Simulation summary

## RbNi5Sb3 in Cmcm
r2SCAN results
density: 7.52 g cm⁻³
energy relative to competing phases: 72 meV/atom
energy of cohesion: 3.69 eV atom⁻¹
electronic density of states at the Fermi level N(EF): 0.61 per eV per atom

## Pr5Ge3O13 in P6_3/m
HSE06 results
density: 6.14 g cm⁻³
energy relative to competing phases: 112 meV/atom

## MgIn2S4 in P4122
r2SCAN+rVV10 results
atomic volume: 22.0 Å^3/atom
experiment: MgIn2S4 (Fd-3m): volume 21.80 Å³/atom (diffraction)

## BaSc2Te4 in Pnma
r2SCAN+rVV10 results
enthalpy of formation: -1.67 eV atom⁻¹